{"compound": "ThAs2", "space_group": "P4/nmm", "method": "vdW-DF-cx", "remark": "doubtful: it includes the strain energy of another functional's geometry", "heat of formation [eV per atom]": -1.1}
{"compound": "disilicon dinitride oxide", "space_group": "Cmc21", "system": "[001] axis strained by +2%, remaining dimensions unchanged", "method": "PBEsol+D3", "energy difference ΔE with respect to the unstrained lattice [meV per atom]": 4.110, "uniaxial stress (tension positive) [GPa]": 6.032}
{"compound": "Mg2CdZn3Se6", "space_group": "P3m1", "system": "(11-20) in-plane biaxial strain of +1%", "method": "PBEsol", "reciprocal of the direction-averaged inverse hole effective mass [m_0]": 0.377, "energy difference ΔE with respect to the unstrained lattice [meV per atom]": 1.244, "direction-averaged in-plane stress σ_ip (positive for tension) [GPa]": 0.900}
{"compound": "ScLuF6", "space_group": "P2/m", "method": "PBEsol", "lowest q = 0 optical phonon frequency ν_opt (minus sign if imaginary) [1/cm]": -76.58}
{"compound": "tin(IV) oxide", "system": "two-dimensional crystal, uniaxial strain of +2% in the sheet plane, transverse to the shortest primitive vector", "method": "HSE06", "theoretical direct gap E_g,dir [eV]": 4.864}
{"compound": "GeS", "space_group": "R3m", "system": "+2% uniaxial strain along [0001]", "method": "MACE-MPA-0 (machine-learned potential)", "energy difference ΔE with respect to the unstrained lattice [meV per atom]": 0.525, "uniaxial stress (tension positive) [GPa]": 0.440}
{"compound": "PtIrSi2", "space_group": "Pmn21", "system": "(001) in-plane biaxial strain of +1%", "method": "r2SCAN", "average DOS within approximately ±0.2 eV of the Fermi level [states/eV per atom]": 0.125}
{"compound": "CuSn4", "space_group": "Ccce", "system": "(001) in-plane biaxial strain of +2%", "method": "RPBE", "energy difference ΔE with respect to the unstrained lattice [meV per atom]": 4.816, "direction-averaged in-plane stress σ_ip (positive for tension) [GPa]": 1.289}
{"compound": "delta-titanium(III) nitride", "method": "rSCAN", "remark": "without LO-TO splitting", "highest-frequency Γ mode without LO–TO splitting [1/cm]": 536}
{"compound": "strontium hydride chloride", "space_group": "P4/nmm", "measured": "volume 19.50 Å³/atom (diffraction)", "method": "RPBE", "volume per atom [Å^3/atom]": 21}
{"compound": "InGaAlP3", "space_group": "P3m1", "method": "PBEsol", "remark": "doubtful", "orientationally averaged electronic relative permittivity ε_r,∞": 10.07}
{"compound": "Mo2SSe2Te", "space_group": "P3m1", "system": "(0001) in-plane biaxial strain of +1.6%", "method": "PBE0@PBE", "theoretical direct gap E_g,dir [eV]": 1.881}
{"compound": "cubic Sb2Pb2O7", "system": "-1% uniaxial deformation along [110]", "measured": "unstrained Sb2Pb2O7 (Fd-3m): volume 12.78 Å³/atom (diffraction)", "method": "PET-OMAD-S (machine-learned potential)", "volume per atom [Å^3/atom]": 14}
{"compound": "Li2TaNbO6", "space_group": "R3", "method": "vdW-DF-cx", "theoretical direct gap E_g,dir [eV]": 3.571}
{"compound": "HfSeS", "system": "two-dimensional crystal", "method": "PBEsol", "ionisation energy [eV]": 5.7}
{"compound": "Cd4HgSe5", "space_group": "P3m1", "system": "+2.4% biaxial strain in the (0001) plane", "method": "PBEsol", "volume per atom [Å^3/atom]": 29}
{"compound": "MoRu11", "space_group": "R32", "method": "PBE", "average DOS within approximately ±0.4 eV of the Fermi level [states/eV per atom]": 0.902}
{"compound": "smithsonite (ZnCO3)", "space_group": "R-3c", "measured": "volume 9.39 Å³/atom (diffraction)", "method": "PBEsol", "volume per atom [Å^3/atom]": 9}
{"compound": "TlInSeTe", "space_group": "Ima2", "system": "(010) in-plane biaxial strain of -2%", "method": "PBE", "average electron effective mass [m_0]": 0.42}
{"compound": "SrPbF4", "space_group": "P4/nmm", "method": "HSE06@PBE", "theoretical direct gap E_g,dir [eV]": 5.257}
{"compound": "HfZr2TiO8", "space_group": "C222", "system": "(001) in-plane biaxial strain of +1%", "method": "r2SCAN", "a [Å]": 5.630, "lattice parameter b [Å]": 10.52, "length of lattice vector c [Å]": 5.513, "density [g/cc]": 5.462, "mean nearest-neighbor separation [Å]": 2.015, "minimum first-shell coordination distance d_min of Ti [Å]": 1.968}
{"compound": "WSnS4", "space_group": "P3m1", "method": "optB88-vdW", "average DOS within approximately ±0.2 eV of the Fermi level [states/eV per atom]": 0.258}
{"compound": "AlGaAs2", "space_group": "Cm", "method": "PET-MAD-S 1.6+D3(BJ) (machine-learned potential)", "energy relative to the ordered Cm structure [meV per atom]": -1.121}
{"compound": "antifluorite K2Se", "space_group": "Fm-3m", "measured": "volume 37.69 Å³/atom (diffraction)", "method": "r2SCAN", "volume per atom [Å^3/atom]": 38}